Computed values

[r2SCAN+rVV10] NbTaS5 (space group Pm): mean density of states in a window of roughly ±0.2 eV centred on E_F = 0.531 states/eV per atom
[DFT (r2SCAN)] bcc tantalum metal, +2.4% uniaxial deformation along [110], cell otherwise fixed: mean density of states in a window of roughly ±0.2 eV centred on E_F = 1.300 states/eV per atom, mean Fermi velocity ⟨v_F⟩ = 5.927 10⁵ m/s, energy difference ΔE with respect to the unstrained lattice = 9.571 meV per atom, longitudinal stress in uniaxial tension (+) or compression (−) = 6.907 GPa
[DFT (PBE)] GaInNAs (space group R3m) (remark: doubtful): mean Fermi velocity ⟨v_F⟩ = 3.464 10⁵ m/s
[DFT (PBE)] TlGaSSe (space group P4/mmm), on the lattice of TlInSSe: mean distance to the closest neighbouring atom = 2.921 Å, average of the 6 shortest interatomic distances from the Ga site = 2.945 Å
[r2SCAN+rVV10] MoReS4 (space group P-3m1), at 0.5 GPa: mean density of states in a window of roughly ±0.4 eV centred on E_F = 0.426 states/eV per atom
[WC] PtNi (space group R-3m): calculated bandgap = 0.00 eV [measured: Pt0.5Ni0.5 (alloy, disordered fcc, Fm-3m): band gap = 0 eV (a metal, no gap)]
[optB88-vdW] 2H-tungsten disulphide, biaxially strained by -1.5% in the (0001) plane: lowest optical-branch frequency at the BZ center (negative for an imaginary mode) = 32.37 cm^-1
[DFT (PBEsol)] tetragonal BaTiO3 (space group P4mm), at 8 GPa: V/N = 12.0 A^3/atom [measured: BaTiO3 (P4mm) at ambient pressure: volume = 12.81 Å³/atom (298 K, diffraction)]